Benchmark for KNi2S2 (I4/mmm)

Band gap: calculated: MS-PBEl 0.00 eV; PBEsol 0.00 eV; r2SCAN+rVV10 0.00 eV; vdW-DF3-opt1 0.00 eV; WC 0.00 eV; HSE06 0.00 eV; vdW-DF-cx 0.00 eV; PBEsol+SOC 0.00 eV; PBEsol+DMFT 0.00 eV; PBE 0.00 eV; LDA 0.00 eV; r2SCAN 0.00 eV | lab: 0 eV (a metal, no gap)
Volume: calculated: vdW-DF-cx 17.29 Å³/atom; r2SCAN+rVV10 17.41 Å³/atom; SevenNet-l3i5 (machine-learned potential) 18.49 Å³/atom; PBE 18.48 Å³/atom; PBEsol 17.17 Å³/atom; r2SCAN 18.02 Å³/atom; PET-OMat-S (machine-learned potential) 18.13 Å³/atom; vdW-DF3-opt1 17.11 Å³/atom; LDA 16.3 Å³/atom | lab: 18.44 Å³/atom (diffraction)
Lattice constant c: calculated: PBE 12.58 Å; r2SCAN 12.4 Å; PBEsol 12.28 Å | lab: 12.829 Å (diffraction); 12.819 Å (300 K, synchrotron X-ray powder diffraction)
Lattice constant a: calculated: PBE 3.826 Å; PBEsol 3.739 Å; r2SCAN 3.793 Å | lab: 3.791 Å (diffraction); 3.792 Å (300 K, synchrotron X-ray powder diffraction)